{"compound": "hexagonal Hf2Pd7Pt6", "space_group": "P63/mcm", "method": "DFT (r2SCAN)", "V/N [Å^3/atom]": 15.6}
{"compound": "rhombohedral Y6NbO12", "space_group": "R-3", "method": "DFT (r2SCAN)", "V/N [Å^3/atom]": 13.5}
{"compound": "CoPt2Al2", "space_group": "I4/mmm", "method": "DFT (r2SCAN)", "V/N [Å^3/atom]": 13.4}
{"compound": "tetragonal Ni(BF4)F", "space_group": "I-4", "method": "r2SCAN+U+rVV10", "V/N [Å^3/atom]": 10.8}
{"compound": "orthorhombic Zn(NH2)F", "space_group": "P212121", "method": "hybrid DFT (HSE06)", "V/N [Å^3/atom]": 11.7}
{"compound": "hexagonal Zr4Ti3Ge2C6", "space_group": "P63/mmc", "method": "DFT-PBEsol", "V/N [Å^3/atom]": 13.0}
{"compound": "TiNbWPb", "space_group": "P4/nmm", "method": "DFT (r2SCAN)", "V/N [Å^3/atom]": 20.2}
{"compound": "Be2NF", "space_group": "P-4m2", "method": "r2SCAN+rVV10", "V/N [Å^3/atom]": 7.8}
{"compound": "orthorhombic Sc2Ta3Ge4", "space_group": "Pnma", "method": "DFT (r2SCAN)", "V/N [Å^3/atom]": 17.4}
{"compound": "trigonal LiLuMgN2", "space_group": "P3m1", "method": "DFT (r2SCAN)", "V/N [Å^3/atom]": 11.4}
{"compound": "Li5Ta24Se49", "space_group": "P3m1", "method": "r2SCAN+rVV10", "V/N [Å^3/atom]": 22.3}
{"compound": "Ta2SbO6F3", "space_group": "I222", "method": "DFT-PBEsol", "V/N [Å^3/atom]": 15.2}
{"compound": "tetragonal Ba6MgPd2W3O18", "space_group": "I4/mmm", "method": "DFT (r2SCAN)", "V/N [Å^3/atom]": 14.0}
{"compound": "orthorhombic BiTaO4", "space_group": "Pnna", "experiment": "volume = 13.72 Å³/atom (diffraction)", "method": "hybrid DFT (HSE06)", "V/N [Å^3/atom]": 13.9}
{"compound": "monoclinic ordered CaHf0.5Ti0.5O3", "space_group": "P21/c", "method": "r2SCAN+U", "V/N [Å^3/atom]": 11.9}
{"compound": "GaAlTe2", "space_group": "P63mc", "method": "HSE06+D3", "V/N [Å^3/atom]": 28.9}